DFT results

PBEsol predicts that InAl3P2AsSb (space group Pmm2, orthorhombic) (remark: doubtful) has a mean electron mass of 0.28 electron masses.

r2SCAN predicts that the (0001) surface of alpha-Ti (space group P63/mmc) (20.9 Å film) has a work function of 4.55 eV. When the (0001) surface of Ti (P63/mmc) is measured, the work function is 4.45 eV ((0001) face).